Simulation summary

Fe-Co-Ni compound FeCoNi3 (Imm2, #44) by PBEsol => volume per atom 10.5 Å3/atom
Bi2Te3-type indium sesquitelluride, +0.75% axial strain in the [11-20] direction by HSE06+D3(BJ) => volume per atom 29.0 Å3/atom; vs observed: unstrained In2Te3 (F-43m): volume = 35.18 Å³/atom (diffraction)
tellurium(VI) oxide (Ama2, #40) by LMBJ (remark: doubtful) => hole effective mass m_h* harmonically averaged over directions 3.284 mₑ
cobalt nickel silicide (CoNi4Si10) (C2/m, #12) by PET-OMat-S (machine-learned potential) (remark: without LO-TO splitting) => ω_max(Γ) 395 cm-1
LaOs2In2B (P4/mmm) by PBEsol => formation enthalpy -0.20 eV atom⁻¹
hexagonal palladium monotelluride, [1-100]–[0001] shear strain: +0.75% by PBEsol (remark: without LO-TO splitting) => ω_max(Γ) 185 cm-1
tantalum vanadium boride (TaV3B4) (Cm, #8), chemically ordered, Cm by PBEsol => volume per atom 9.5 Å3/atom
indium gallium nitride (InGa3N4) (R3m, #160), [0001]–[1-100] shear strain: +3% by r2SCAN => hole effective mass m_h* harmonically averaged over directions 0.397 mₑ, E_strain 2.629 meV per atom, shear stress τ 2.270 GPa
W2S3Se (Cm) by GFN1-xTB (tight binding) (remark: doubtful: it relaxed to a cell whose proportions differ from the given one's by over 8%) => conduction-band effective mass 0.70 mₑ
C8H10N2O6 (P1, #1), +2.4% axial strain in the [100] direction by r2SCAN+D3(BJ) => a 4.946 Å, b 5.262 Å, c-axis lattice parameter 9.392 Å, crystallographic density D_x 1.630 g/cm3, mean distance to the closest neighbouring atom 1.101 Å, shortest H nearest-neighbour distance 0.978 Å; vs observed: C8H10N2O6 (P1): a = 4.918, b = 5.49, c = 9.532 Å (293 K, X-ray diffraction, on the paper's own axes)
Au2CdZn (P4/mmm) by RPA@r2SCAN => formation enthalpy -0.24 eV atom⁻¹
Rb3SbBr6 (Fm-3m, #225) by r2SCAN => crystallographic density D_x 3.315 g/cm3, mean distance to the closest neighbouring atom 3.119 Å, a 11.98 Å, avg. 1NN shell distance (Rb site) 4.032 Å